First-principles data

21R-SiC [R3m] was studied in PET-MAD-S 1.6 (machine-learned potential), where its formation energy equals -0.34 eV/atom. Experiment gives SiC (F-43m) a formation enthalpy of -73.1 kJ/mol (give or take 0.033, at 298 K).